How well do first-principles methods describe LaPd3B (Pm-3m)?

Volume
- calculated, MACE-MPA-0 (machine-learned potential): 17.1 Å³/atom
- calculated, DFT (PBE): 17.21 Å³/atom
- calculated, HISS: 16.88 Å³/atom
- calculated, PBEsol+U: 16.43 Å³/atom
- calculated, LDA+U: 16.02 Å³/atom
- calculated, PET-MAD-S 1.6 (machine-learned potential): 16.88 Å³/atom
- calculated, DFT (r2SCAN): 16.94 Å³/atom
- calculated, r2SCAN+rVV10: 16.73 Å³/atom
- calculated, DFT (PBEsol): 16.43 Å³/atom
- calculated, PET-OMat-S (machine-learned potential): 17.17 Å³/atom
- calculated, hybrid DFT (HSE06): 16.89 Å³/atom
- calculated, LAK: 17.95 Å³/atom
- measured: 15.13 Å³/atom (diffraction)

Lattice constant a
- calculated, DFT (r2SCAN): 4.392 Å
- calculated, DFT (PBEsol): 4.348 Å
- measured: 4.229 Å (diffraction)